Calculated properties

## GeSi4C5 (space group I-4m2)
HSE06@PBE results
theoretical band gap: 2.28 eV

## Sb<sub>2</sub>S<sub>3</sub> (space group C2/m), atomically thin sheet, 2 ML
HSE06@PBE results
theoretical band gap: 1.66 eV
experiment: bulk Sb2S3 (stibnite, Pnma): band gap 1.72 eV

## BaZrO3 (space group I4/mcm)
HSE03 results
theoretical band gap: 4.43 eV
experiment: BaZrO3 (cubic perovskite, Pm-3m): band gap 5.3 eV

## LuAlO3 (space group R3c), (11-20) surface, 5.2 Å film
DFT (PBE) results
theoretical band gap: 3.35 eV

## TiO<sub>2</sub>(B), (100) surface plane, t<sub>film</sub> = 11.6 Å
vdW-DF-cx results
remark: doubtful: a label or description may not fit the structure that was computed
theoretical band gap: 1.71 eV
experiment: TiO2 (TiO2 (B), C2/m): band gap 3.0 eV (n-type)

## SnSi<sub>2</sub>N<sub>4</sub> (space group Pm)
optB86b-vdW results
theoretical band gap: 2.15 eV

## ZnCdIn4O8 (space group F-43m)
WC results
theoretical band gap: 1.05 eV

## Ga<sub>3</sub>PAs<sub>2</sub> (space group Imm2), (010) surface plane, t<sub>film</sub> = 6.0 Å
HSE06 hybrid DFT results
theoretical band gap: 1.14 eV

## Cs<sub>2</sub>SnI<sub>6</sub> (space group Fm-3m), (111) surface plane, t<sub>film</sub> = 13.9 Å
PBE0@PBE results
theoretical band gap: 1.93 eV

## MgCdZn<sub>2</sub>Si<sub>2</sub>O<sub>8</sub> (space group C2/m)
HSE06 hybrid DFT results
theoretical band gap: 4.10 eV

## SnGeSeS (space group Pm)
GW (G0W0 from PBE) results
theoretical band gap: 1.00 eV

## ZrCl<sub>4</sub> (space group P2/c)
PBE0 results
theoretical band gap: 5.59 eV

## TaMoS<sub>4</sub> (space group C2/m), atomically thin sheet, 1-layer
PBE+D3(BJ) results
theoretical band gap: 0.00 eV

## MnSeO<sub>3</sub> (space group Pnma), (100) surface plane, t<sub>film</sub> = 9.0 Å
DFT-LDA results
remark: not the ground state
theoretical band gap: 0.94 eV

## LiOH (space group P4/nmm)
HSE06@PBE results
theoretical band gap: 5.96 eV

## wurtzite MgTe
HSE06@PBE results
theoretical band gap: 3.28 eV
experiment: band gap 3.49 eV (β, wurtzite, direct)

## GeSb<sub>2</sub>Se<sub>2</sub>Te<sub>2</sub> (space group R3m)
rev-vdW-DF2 results
remark: doubtful: the gap is so narrow that the bands may be crossed or inverted
theoretical band gap: 0.02 eV

## HgTe (space group F-43m)
HSE06 hybrid DFT results
theoretical band gap: 0.00 eV
experiment: band gap 0 eV (a semimetal, at an unstated temperature)

## KIn<sub>4</sub> (space group I4/mmm), (100) surface plane, t<sub>film</sub> = 9.9 Å
DFT (PBE) results
theoretical band gap: 0.00 eV

## wurtzite SiC, (10-10) surface plane, 10.6 Å film with H-terminated surfaces
GLLB-SC results
theoretical band gap: 4.41 eV
experiment: bulk SiC (2H, P63mc): band gap 3.2 eV

## Al3P2As (space group Pmn21), (100) surface, 7.9 Å film
HSE06@PBE results
theoretical band gap: 2.09 eV

## VO<sub>2</sub>(B)
DFT (PBE) results
theoretical band gap: 0.00 eV
experiment: band gap 0.6 eV (give or take 0.1, in a phase that strain holds, at an unstated temperature, by infrared spectroscopy and ellipsometry, on a twinned crystal)

## TiSiO<sub>4</sub> (space group I4<sub>1</sub>md)
PBE0 results
theoretical band gap: 4.12 eV

## HfSn2S5Se (space group Cm), sheet, 1 layer
GLLB-SC results
theoretical band gap: 1.63 eV